Computed values

The B(Ga) defect (site 2 of 2) in gallium aluminum nitride Ga4AlN5 (space group Imm2) (12.5% B doping) was studied in HSE06, where its a equals 3.103 Å, its unit-cell edge length b equals 15.52 Å, its unit cell dimension c equals 4.366 Å, its average distance from the dopant site to its 4 nearest neighbors equals 1.646 Å and its relative change in volume per atom equals -5.897 %. The Si(As) defect (next to 1 As and 3 Pd) in iridium palladium arsenide IrPd3As8 (space group R-3) (1/16 substitution) was studied in r²SCAN, where its a equals 8.460 Å, its unit cell dimension c equals 10.47 Å, its average distance from the dopant site to its 4 nearest neighbors equals 2.436 Å and its relative change in volume per atom equals -0.399 %. the strontium copper arsenide SrCuAs (space group P63/mmc) was studied in r²SCAN, where its a equals 4.247 Å and its unit cell dimension c equals 8.569 Å. Experiment gives SrCuAs (P63/mmc) a = 4.273 Å (X-ray diffraction). The Zr(Sc) defect in Sc-Ag-Zn compound ScAg3Zn2 (space group P63/mmc) (1/6 substitution) was studied in r²SCAN, where its a equals 4.503 Å, its unit cell dimension c equals 11.76 Å, its average distance from the dopant site to its 14 nearest neighbors equals 3.005 Å and its relative change in volume per atom equals 0.106 %.